Q: What does DFT-HSE06 give for L21 Fe2TiSi?
A: The calculated smallest valence-to-conduction band separation at the same k-point is 2.11 eV.
Measurements on Fe2TiSi (full Heusler L2_1, Fm-3m) find a band gap of 0.4 eV (film, 300 K, optical absorption).